{"formula": "FrKI2", "sg": "R-3m", "case": "+3% biaxial strain in the (0001) plane", "xc": "vdW-DF-cx", "atomic volume [Å3/atom]": 52.3}
{"formula": "TiCu₃", "sg": "Fm3̄m", "xc": "EAM (force field)", "atomic volume [Å3/atom]": 13.7}
{"formula": "bcc Ta", "xc": "DFT (LDA)", "atomic volume [Å3/atom]": 17.2, "measured": "volume 18.06 Å³/atom (diffraction)"}
{"formula": "ScInS3", "sg": "Cmc21", "xc": "r²SCAN+D3(BJ)", "atomic volume [Å3/atom]": 23.2}
{"formula": "AuGeTe₄", "sg": "C2/m", "case": "(010)-plane biaxial strain: -1.2%", "xc": "MACE-MPA-0 (machine-learned potential)", "atomic volume [Å3/atom]": 27.6}
{"formula": "SrBiO₃", "sg": "R3̄", "xc": "DFT (PBEsol)", "atomic volume [Å3/atom]": 15.6, "measured": "SrBiO3 (P21/c): volume 15.38 Å³/atom (diffraction)"}
{"formula": "ZrAgAl", "sg": "Amm2", "xc": "hybrid DFT (HSE06)", "atomic volume [Å3/atom]": 18.7}
{"formula": "MoP₂", "sg": "C2/m", "xc": "DFT (r2SCAN)", "atomic volume [Å3/atom]": 14.6}
{"formula": "Ba₄Ge₃O₁₀", "sg": "I4/mmm", "xc": "MACE-MPA-0 (machine-learned potential)", "atomic volume [Å3/atom]": 13.7}
{"formula": "ZrZnNi₄", "sg": "F4̄3m", "case": "pressurized to 2.5 GPa", "xc": "PET-OMat-S (machine-learned potential)", "atomic volume [Å3/atom]": 12.7}
{"formula": "Be₂Zn₃S₄Se", "sg": "I4̄m2", "xc": "AM05", "atomic volume [Å3/atom]": 17.8}
{"formula": "MgYNO", "sg": "P4/mmm", "xc": "DFT (PBEsol)", "atomic volume [Å3/atom]": 12.5}